First-principles data

rock salt europium monotelluride in Fm-3m was studied in r²SCAN+D3 (remark: without LO-TO splitting), where its top zone-centre optical mode equals 115 cm⁻¹. In the lab, EuTe (Fm-3m) shows a highest zone-centre phonon of 109.5 cm⁻¹ (film, 5 K, far-infrared transmission). rutile SnO2 in P42/mnm was studied in revPBE+D3 (remark: the highest of several in any direction), where its LO phonon frequency at Γ equals 709 cm⁻¹.